Within r2SCAN, TlScS2O8 (P-3m1, trigonal) is found to have a net spin moment of 0.00 μB/atom.
ThOBr (P4/nmm, tetragonal) was studied in r2SCAN+rVV10, where its maximum atomic magnetic moment μ_max equals 0.24 μB, its μ_0M_s equals 0.14 T, its absolute value of the spin polarization at E_F equals 62 % and its ferromagnetic stabilization energy relative to the lowest competing magnetic order equals 5.3 meV per magnetic atom.
Within PBE, Ca3PCl3 (Pm-3m) is found to have a net spin moment of 0.00 μB/atom.
CsLa2Br4Cl (C2/m) was studied in HSE06+D3, where its calculated E_g^dir equals 0.76 eV, its density ρ equals 5.13 g/cm3 and its E_compound − E_competing phases equals 64 meV/atom.
Within r2SCAN, FeCoK2O4 (I-4, tetragonal) is found to have a net spin moment of 0.12 μB/atom.
Within r2SCAN, CsMnHO (Ima2) is found to have a net spin moment of 0.00 μB/atom.
TlBr2 (I-42m, tetragonal) was studied in vdW-DF-cx, where its net spin moment equals 0.00 μB/atom.
K2NiF4-type CoSr2O4 was studied in r2SCAN, where its maximum atomic magnetic moment μ_max equals 1.68 μB, its μ_0M_s equals 0.27 T, its absolute value of the spin polarization at E_F equals 73 % and its ferromagnetic stabilization energy relative to the lowest competing magnetic order equals 6 meV per magnetic atom.
Within r2SCAN, Ba2AuSb (Fm-3m) is found to have an E_form of -1.11 eV per atom.
TlAsTe2 (R-3m) was studied in r2SCAN+rVV10, where its volume per atom equals 30.2 Å^3/atom.
Within r2SCANh, Lu3Ta2O10H (Pc, monoclinic) is found to have an E_form of -3.33 eV per atom.
Pt3LuB (P4mm, tetragonal) was studied in r2SCAN, where its E_form equals -0.98 eV per atom.
diantimony trioxide (Sb2O3) (Pnma, orthorhombic) was studied in r2SCAN, where its calculated band-gap energy equals 3.50 eV. In experiments on Sb2O3 (senarmontite, Fd-3m), the band gap is 4.2 eV.
Ti2O (P-31m) was studied in r2SCAN, where its volume per atom equals 12.1 Å^3/atom.
Within r2SCAN+U, MnNiLi2O4 (P2, monoclinic) is found to have an E_form of -1.93 eV per atom.
TiNaCsO3 (Cmcm, orthorhombic) was studied in r2SCAN, where its density ρ equals 4.41 g/cm3, its E_compound − E_competing phases equals -7 meV/atom and its E_coh per atom equals 5.14 eV per atom.
Within r2SCAN, G-phase Co16Hf6Ge7 is found to have a net spin moment of 0.00 μB/atom.
Al2NiLi (Fm-3m, cubic) was studied in r2SCAN, where its density ρ equals 4.00 g/cm3, its E_compound − E_competing phases equals -17 meV/atom, its E_coh per atom equals 3.83 eV per atom and its electronic DOS g(E_F) equals 0.24 per eV per atom.
KSbSe2 (C2/c) was studied in r2SCAN, where its volume per atom equals 33.5 Å^3/atom. When KSbSe2 (P-1) is measured, the volume is 30.48 Å³/atom (diffraction).
Os3W2V3 (P-4m2, tetragonal) was studied in r2SCAN, where its volume per atom equals 14.4 Å^3/atom.
Within r2SCAN, Cu3Cl4 (P21/c) is found to have a density ρ of 3.69 g/cm3, an E_coh per atom of 3.07 eV per atom and an electronic DOS g(E_F) of 0.144 per eV per atom.
Within r2SCAN+U, Ni2CaO4 (Imma, orthorhombic) is found to have a density ρ of 4.69 g/cm3 and an E_compound − E_competing phases of 115 meV/atom.
Within r2SCAN, LuAsS (Pnma) is found to have an E_form of -1.68 eV per atom.
Within r2SCAN, Mo3FrO8 (P-3m1, trigonal) is found to have a volume per atom of 20.2 Å^3/atom.